Calculated properties

Crystal; Space group; System; measured; Theory; Remark; Result
NbLaCa2O6; R3; hafnium substitutional on niobium (Hf_{Nb}), site fraction 1/4; -; PBEsol; -; "total spin moment ms of the cell 1 Bohr magnetons; largest atomic spin magnetic moment 0.149 Bohr magnetons"
Mn2PdN; C2/m; O substituting for N, 1 in 8; -; HSE12s; -; "total spin moment ms of the cell 0.700 Bohr magnetons; largest atomic spin magnetic moment 3.998 Bohr magnetons"
ε-Fe3Ge; -; -; ordered moment 2 μB (hexagonal kagome, Mn3Sn type, for Fe); HSEsol; -; "total spin moment ms of the cell 48.37 Bohr magnetons; largest atomic spin magnetic moment 2.843 Bohr magnetons"
Nb3Sr2CsO10; P4/mmm; neutral vacancy on the oxygen sublattice (V_{O}) (5-fold site), 32-atom supercell; -; LDA; doubtful; "total spin moment ms of the cell 0.346 Bohr magnetons; largest atomic spin magnetic moment 0.059 Bohr magnetons"
wolframite-type MgWO4; P2/c; Co substituting for W, 25% Co; -; TASK; -; "total spin moment ms of the cell 3.003 Bohr magnetons; largest atomic spin magnetic moment 1.404 Bohr magnetons"
MnMg5S6; C2/m; neutral vacancy on the magnesium sublattice (V_{Mg}) (site 2 of 3), 36-atom supercell; -; LDA; -; "total spin moment ms of the cell 13 Bohr magnetons; largest atomic spin magnetic moment 4.668 Bohr magnetons"
Mg2TiSiN4; Pmn21; neutral Si vacancy, 32-atom cell; -; MVS; -; "total spin moment ms of the cell 3.996 Bohr magnetons; largest atomic spin magnetic moment 0.571 Bohr magnetons"
Mo2BaK2O8; R-3m; neutral barium antisite on the potassium site (Ba_{K}), 26-atom supercell; -; PBEsol; -; "total spin moment ms of the cell 0.999 Bohr magnetons; largest atomic spin magnetic moment 0.312 Bohr magnetons"
anatase (titanium dioxide); -; phosphorus substitutional on titanium (P_{Ti}), site fraction 1/10; -; vdW-DF2; doubtful; "total spin moment ms of the cell 0.109 Bohr magnetons; largest atomic spin magnetic moment 0.024 Bohr magnetons"
SiO2; Cmc21; F substituting for O (site 2 of 5), 1 in 16; -; LDA; -; "total spin moment ms of the cell 0.925 Bohr magnetons; largest atomic spin magnetic moment 0.130 Bohr magnetons"
cesium silver iron chloride double perovskite; -; neutral silver self-interstitial (Ag_{i}), 40-atom supercell; -; r2SCAN; not the ground state; "total spin moment ms of the cell 19 Bohr magnetons; largest atomic spin magnetic moment 3.983 Bohr magnetons"
AlCoTaLi; F-43m; neutral aluminum antisite on the tantalum site (Al_{Ta}), 32-atom supercell; -; mTASK; -; "total spin moment ms of the cell 2 Bohr magnetons; largest atomic spin magnetic moment 0.429 Bohr magnetons"
TaAg3Se2Te2; Cmm2; neutral selenium antisite on the silver site (Se_{Ag}) (site 1 of 2), 32-atom supercell; -; PBEsol; -; "total spin moment ms of the cell 0.974 Bohr magnetons; largest atomic spin magnetic moment 0.156 Bohr magnetons"
NbCa3N3; Cmcm; carbon substitutional on nitrogen (C_{N}) (6-fold site), site fraction 1/12; -; AM05; doubtful; "total spin moment ms of the cell 0.335 Bohr magnetons; largest atomic spin magnetic moment 0.096 Bohr magnetons"
delafossite AgInO2; R-3m; Re substituting for In, 1 in 7; -; PBEsol; doubtful: the moment doesn't fit the electron count, so bands are partly filled on this k-mesh; "total spin moment ms of the cell 2.96 Bohr magnetons; largest atomic spin magnetic moment 1.578 Bohr magnetons"
NaLiTe; P-62m; As substituting for Te (next to 6 Li and 3 Na), 1 in 9; -; BLYP; doubtful; "total spin moment ms of the cell 0.257 Bohr magnetons; largest atomic spin magnetic moment 0.116 Bohr magnetons"
Ga4In4As3Sb5; Pmm2; tin substitutional on antimony (Sn_{Sb}) (site 2 of 5), site fraction 1/10; -; LDA; doubtful; "total spin moment ms of the cell 0.000 Bohr magnetons; largest atomic spin magnetic moment 0.000 Bohr magnetons"
Sn3SiO8; Immm; neutral Sn vacancy (site 1 of 2), 36-atom cell; -; TASK; -; "total spin moment ms of the cell 4 Bohr magnetons; largest atomic spin magnetic moment 0.571 Bohr magnetons"
Cu2YLaO4; P-3m1; nitrogen substitutional on oxygen (N_{O}) (site 2 of 2), site fraction 1/16; -; r2SCAN; -; "total spin moment ms of the cell 1 Bohr magnetons; largest atomic spin magnetic moment 0.343 Bohr magnetons"
Sc4Sr3O9; R3; yttrium substitutional on strontium (Y_{Sr}) (site 3 of 3), site fraction 1/6; -; r2SCAN+D3(BJ)-ATM; -; "total spin moment ms of the cell 1 Bohr magnetons; largest atomic spin magnetic moment 0.065 Bohr magnetons"
α-KB3H8; -; Zn-on-B substitution (4-fold site), 8.33% Zn-doped; -; r2SCAN; -; "total spin moment ms of the cell 0.999 Bohr magnetons; largest atomic spin magnetic moment 0.191 Bohr magnetons"
AgNCO; Cmcm; iron substitutional on silver (Fe_{Ag}), site fraction 1/8; -; revTPSS; -; "total spin moment ms of the cell 3 Bohr magnetons; largest atomic spin magnetic moment 2.866 Bohr magnetons"
GaIn3O6; R-3; magnesium substitutional on gallium (Mg_{Ga}) (site 1 of 2), site fraction 1/4; -; PBEsol; -; "total spin moment ms of the cell 1 Bohr magnetons; largest atomic spin magnetic moment 0.056 Bohr magnetons"
Mo3Ni2O8; P6_3mc; niobium substitutional on molybdenum (Nb_{Mo}), site fraction 1/6; -; PBEsol; doubtful: the moment doesn't fit the electron count, so bands are partly filled on this k-mesh; "total spin moment ms of the cell 6.888 Bohr magnetons; largest atomic spin magnetic moment 1.447 Bohr magnetons"
akimotoite (magnesium metasilicate); R-3; palladium substitutional on magnesium (Pd_{Mg}), site fraction 1/8; -; PBEsol; -; "total spin moment ms of the cell 2 Bohr magnetons; largest atomic spin magnetic moment 1.225 Bohr magnetons"
Mg2NaKP2; P4mm; neutral vacancy on the phosphorus sublattice (V_{P}) (site 2 of 2), 24-atom supercell; -; TPSS; doubtful: the moment doesn't fit the electron count, so bands are partly filled on this k-mesh; "total spin moment ms of the cell 0.783 Bohr magnetons; largest atomic spin magnetic moment 0.033 Bohr magnetons"
Nb6Mg3O11; P-3m1; tungsten substitutional on magnesium (W_{Mg}) (6-fold site), site fraction 1/6; -; PBEsol+SOC; -; "total spin moment ms of the cell 2.074 Bohr magnetons; largest atomic spin magnetic moment 1.125 Bohr magnetons; magnitude of the largest atomic orbital magnetic moment 0.128 Bohr magnetons"
fct PtCo; -; arsenic substitutional on cobalt (As_{Co}), site fraction 1/16; -; r2SCAN+rVV10; doubtful; total spin moment ms of the cell 36.78 Bohr magnetons
VNa3Br6; C2; neutral vacancy on the bromine sublattice (v_{Br}) (site 2 of 3), 30-atom supercell; -; r2SCAN; -; "total spin moment ms of the cell 7 Bohr magnetons; largest atomic spin magnetic moment 2.310 Bohr magnetons"
SrB2MnO6; R-3; neutral vacancy on the strontium sublattice (V_{Sr}), 40-atom supercell; -; SCAN+rVV10; -; "total spin moment ms of the cell 9.999 Bohr magnetons; largest atomic spin magnetic moment 2.810 Bohr magnetons"
zinc blende aluminum phosphide; -; iridium substitutional on aluminum (Ir_{Al}), site fraction 1/27; -; r2SCAN+D3(BJ)-ATM; doubtful; "total spin moment ms of the cell 0.250 Bohr magnetons; largest atomic spin magnetic moment 0.080 Bohr magnetons"
InSnVBr6; P312; Cl substituting for Br, 1 in 18; -; r2SCAN; -; "total spin moment ms of the cell 6 Bohr magnetons; largest atomic spin magnetic moment 2.305 Bohr magnetons"